{"compound": "Ba3Al8", "space_group": "Immm", "method": "r2SCAN", "formation energy from the elements [eV/atom]": -0.25}
{"compound": "triclinic NH4PBr4", "space_group": "P-1, no. 2", "method": "r2SCAN+D4", "mass density [g/cm^3]": 2.92}
{"compound": "tetragonal Na2CoI4", "space_group": "I-42m, no. 121", "method": "r2SCAN", "magnetic moment per atom [Bohr magnetons per atom]": 0.43}
{"compound": "hexagonal GdZr2B6", "space_group": "P6/mmm, no. 191", "method": "r2SCAN", "magnetic moment per atom [Bohr magnetons per atom]": 0.80}
{"compound": "tetragonal TiAu2", "space_group": "I4/mmm, no. 139", "system": "NM calculation", "experiment": "TiAu2 (I4/mmm): volume 16.74 Å³/atom (diffraction)", "method": "r2SCAN", "cell volume per atom [Å³ per atom]": 16.8}
{"compound": "hexagonal Hf2CdN", "space_group": "P6_3/mmc, no. 194", "method": "r2SCAN", "bulk modulus [GPa]": 144}
{"compound": "WCoSi", "space_group": "Cmcm", "method": "r2SCAN", "rigidity modulus [GPa]": 183, "elastic modulus (E) [GPa]": 459}
{"compound": "LiMnO2", "space_group": "Pmmn", "experiment": "volume 9.23 Å³/atom (diffraction)", "method": "r2SCAN+U", "cell volume per atom [Å³ per atom]": 9.2}
{"compound": "Ta2Si", "space_group": "I4/mcm", "method": "r2SCAN", "magnetic moment per atom [Bohr magnetons per atom]": 0.00}
{"compound": "hexagonal Ta3Tc3BP2", "space_group": "P-62m, no. 189", "method": "r2SCAN", "cell volume per atom [Å³ per atom]": 13.6}
{"compound": "tetragonal LaMg4Si3", "space_group": "P4/mmm, no. 123", "method": "r2SCAN", "cell volume per atom [Å³ per atom]": 21.4}
{"compound": "CsNaTl2Be2F8", "space_group": "P3m1", "method": "HSE06", "computed minimum direct energy gap [eV]": 6.08, "mass density [g/cm^3]": 5.25, "ΔE vs. competing phases [meV per atom]": 21}
{"compound": "orthorhombic RbGe2Cl5", "space_group": "Ama2, no. 40", "method": "r2SCAN+rVV10", "cell volume per atom [Å³ per atom]": 28.8}
{"compound": "trigonal ZrTaNbTe6", "space_group": "P312, no. 149", "method": "r2SCAN+D4", "magnetic moment per atom [Bohr magnetons per atom]": 0.00}
{"compound": "La4Ag6O4Se5", "space_group": "I4/mmm", "method": "r2SCAN", "cell volume per atom [Å³ per atom]": 20.3}
{"compound": "hexagonal Th2Re3Mn", "space_group": "P6_3/mmc, no. 194", "method": "r2SCAN", "cell volume per atom [Å³ per atom]": 19.7}